Q: What does LAK give for Au$_6$InSn (P4/mmm)?
A: The DOS within ~0.2 eV of E$_F$ is 0.333 states/eV per atom.

Task: estimate the PBE result for K3SbS4 (I-43m).
Answer: E$_f$ -0.89 eV per atom

Task: estimate the LDA result for LaAsO$_4$ (I4$_1$/amd) (12 GPa) (remark: without LO-TO splitting).
Answer: highest Γ-point phonon frequency 921 1/cm

Task: estimate the r2SCAN result for Mg$_3$Y$_2$P$_4$ (P$\bar{4}$3m).
Answer: volume per atom 26.8 Å³ per atom

Q: What does LDA give for PtSb (P6$_3$/mmc) (7.5 GPa)?
A: The DOS within ~0.2 eV of E$_F$ is 0.404 states/eV per atom and the average electron speed at the Fermi level is 7.835 10⁵ m/s.

Q: What does LDA give for an isolated sheet of Ga$_2$Se$_2$Te (remark: doubtful)?
A: The E$_{vac}$ − E$_F$ is 5.13 eV.

Q: What does PBE+D3(BJ) give for PbSiO$_3$ (Cmcm)?
A: The compression modulus is 130 GPa.
When PbSiO3 (P2/c) is measured, the bulk modulus is 52 GPa (synchrotron X-ray diffraction in a diamond anvil cell with helium).

Q: What does r2SCAN+D3(BJ) give for SrCa$_2$F$_6$ (I4/mmm) (+1% equibiaxial strain in (001))?
A: The volume per atom is 14.4 Å³ per atom.

Task: estimate the LDA result for Ru$_3$Cu$_2$ (P$\bar{3}$m1).
Answer: total magnetic moment per atom 0.05 Bohr magnetons per atom

Q: What does SevenNet-l3i5 (machine-learned potential) give for PbSnO$_2$Te (I4mm)?
A: The E$_f$ is -0.92 eV per atom.

Task: estimate the rev-vdW-DF2 result for ordered GeS$_{0.25}$Se$_{0.5}$Te$_{0.25}$ (Pm) (+2.4% axial strain in the [100] direction) (remark: doubtful: the k-points may have missed a band edge, or a crossing of bands).
Answer: direction-averaged hole mass m$_h$ (harmonic mean) 1.503 mₑ

Task: estimate the PET-OMat-S (machine-learned potential) result for Fe$_6$GaSn (P$\bar{6}$m2).
Answer: second-order elastic constant C$_{44}$ 51.03 GPa

Q: What does PBEsol give for Ba$_3$Ge$_2$ (P4$_3$2$_1$2)?
A: The volume per atom is 33.2 Å³ per atom.

Task: estimate the PBEsol result for CsCrF3 (C2/m).
Answer: calculated E$_g$ 0.62 eV

Task: estimate the HSE06 result for zinc blende SnC (F$\bar{4}$3m).
Answer: calculated E$_g$ 1.47 eV

Task: estimate the LDA result for MnPtNi2 (Pmm2) (+2% biaxial strain in the (001) plane).
Answer: total magnetic moment per atom 1.26 Bohr magnetons per atom